Simulation summary

Within DFT-LDA, WC-type vanadium nitride (remark: doubtful) is found to have an electronic DOS in a window of about ±0.2 eV centered on the Fermi energy of 0.168 states/eV per atom.

thorium monosilicide (ThSi) (P6_3/mmc, no. 194) (input structure: wurtzite (B4)) was studied in optB88-vdW (remark: doubtful: it includes the strain energy of another functional's geometry), where its energy difference ΔE with respect to the Pnma phase equals 468.6 meV atom⁻¹.

Within LAK, half-Heusler LuNiSb (F-43m) is found to have an atomic volume of 21 Å³ per atom. Experimentally, it has a volume of 20.04 Å³/atom (diffraction).

Within MACE-MPA-0+D3(BJ) (machine-learned potential), ScYAl2O6 (P-3m1) is found to have a bulk elastic modulus of 181 GPa.

Ti3W3C2N4 (P3m1, no. 156) was studied in DFT-LDA, where its formation enthalpy equals -1.0 eV atom⁻¹.

Within PET-OMat-S (machine-learned potential), PtPdGe2 (P2_1/m, no. 11) (under uniaxial strain of +3% in the [010] direction) is found to have an atomic volume of 17 Å³ per atom.

Within DFT (PBEsol), ordered Sn0.1Ge0.8Si0.1 (Cm, no. 8) (+1.5% equibiaxial strain in (001)) is found to have a calculated band gap of 0.0 eV.

Within DFT (r2SCAN), Ti2V2CN (C2/m, no. 12) (+0.5% equibiaxial strain in (001)) is found to have an electronic DOS in a window of about ±0.4 eV centered on the Fermi energy of 0.607 states/eV per atom, an elastic strain energy of 0.816 meV atom⁻¹ and a ⟨σ∥⟩ (tension positive) of 2.341 GPa.